Computed values

PBE+D3 gives FeB-type LaSi (#62) an enthalpy of formation of -0.8 eV atom⁻¹. Experimentally, it has a formation enthalpy of -130 kJ/mol (298 K).
PBE+D3 gives green phase BaTm2CuO5 a mean atomic volume of 13 Å^3/atom. Measurements on it find a volume of 13.39 Å³/atom (diffraction).
r2SCAN gives V2CAs (#194) a Debye temperature TD of 638 K. As measured, it has a Debye temperature of 444 K (211 MAX phase, calorimetric).
PBEsol predicts that C40 CrSi2 (#180) has a mean atomic volume of 12 Å^3/atom. In the lab, it shows a volume of 12.02 Å³/atom (diffraction).
BEEF-vdW, Reuss's bound, as under hydrostatic pressure gives BIBO (BiB3O6) a bulk modulus B of 35 GPa. In experiments on it, the bulk modulus is 38 GPa (high-pressure powder XRD).
r2SCAN predicts that defect chalcopyrite HgGa2Se4 (I-4) has a theoretical direct gap Eg^dir of 1.39 eV. In the lab, it shows a smallest direct gap of 1.95 eV (thiogallate, 300 K, optical).
HSE06 gives Nb2CAs MAX phase (P63/mmc) a unit-cell parameter a of 3.315 Å and a c-axis length of 11.852 Å. In experiments on it, a = 3.322, c = 11.911 Å (293 K, powder XRD).
r2SCAN predicts that antifluorite Mg2Sn (#225) has a mean atomic volume of 26 Å^3/atom. Measurements on it find a volume of 25.73 Å³/atom (diffraction).
HSE06 predicts that orthorhombic PdS2 (#61) has a unit-cell parameter a of 5.441 Å, a lattice parameter b of 5.529 Å and a c-axis length of 8.810 Å. As measured, PdS2 (Pbca) has a = 5.46, b = 5.541, c = 7.531 Å (powder, on the paper's own axes).
PET-OMAD, Reuss's bound at 300 K, on a structure that the potential relaxed and DFT didn't gives wurtzite AlN (P63mc) a bulk modulus B of 187 GPa. Experiment gives it a bulk modulus of 202 GPa (wurtzite).
PBE0 predicts that rock-salt RbH (#225) has a unit-cell parameter a of 6.017 Å. Measurements on it find a = 6.052 Å (rock-salt).
HSEsol gives OsO4 (#15) a mean atomic volume of 18 Å^3/atom. Experiment gives OsO4 (C2) a volume of 16.43 Å³/atom (diffraction).
PBE+D3 gives pyrochlore Y2Ti2O7 (Fd-3m) a theoretical electronic band gap of 2.9 eV.
vdW-DF3-opt2 predicts that Bi2ZnB2O7 (#32) has an isotropic shear modulus of 46.7 GPa, an isotropic modulus of elasticity E of 122 GPa, an isotropic Poisson's ratio of 0.303, a single-crystal elastic constant C11 of 172 GPa, a single-crystal elastic constant C12 of 69.0 GPa and a single-crystal elastic constant C13 of 70.3 GPa.
LAK predicts that Zr3Al (Pm-3m) has a unit-cell parameter a of 4.453 Å. When it is measured, a = 4.372 Å (Cu3Au type).
HSE06+D3 gives matlockite-type BiOBr an ω_max(Γ) with LO-TO splitting of 549 cm-1.
optB86b-vdW gives YbP (#225) a net magnetization of 0.0 Bohr magnetons per atom.
rVV10 gives zircon GdVO4 an isotropic shear modulus of 45.3 GPa, an isotropic modulus of elasticity E of 122 GPa, an isotropic Poisson's ratio of 0.343, a single-crystal elastic constant C11 of 234 GPa, a single-crystal elastic constant C12 of 45.6 GPa and a single-crystal elastic constant C13 of 81.9 GPa.
B3LYP predicts that EuO (#225) has a theoretical electronic band gap of 0.7 eV. As measured, it has a band gap of 1.12 eV (rocksalt, 298 K).
rVV10 gives EuSe2 (#140) an enthalpy of formation of -1.4 eV atom⁻¹.
HSE06, corrected for spin-orbit coupling predicts that 2H-WSe2 (P63/mmc) has an enthalpy of formation of -0.6 eV atom⁻¹. Experiment gives it a formation enthalpy of -185.3 kJ/mol (298 K).
MS2 predicts that Ti3O5(OH)2 (#12) has a mean atomic volume of 12 Å^3/atom. Measurements on it find a volume of 11.31 Å³/atom (300 K, diffraction).
PBE0 gives NaYbP2S6 (#2) a theoretical electronic band gap of 2.4 eV.
OFR2 predicts that Cr3Si-type Mo3Si has an enthalpy of formation of -0.3 eV atom⁻¹. In the lab, Mo3Si (Pm-3n) shows a formation enthalpy of -116.3 kJ/mol, or -0.3013 eV/atom (cubic, 298 K).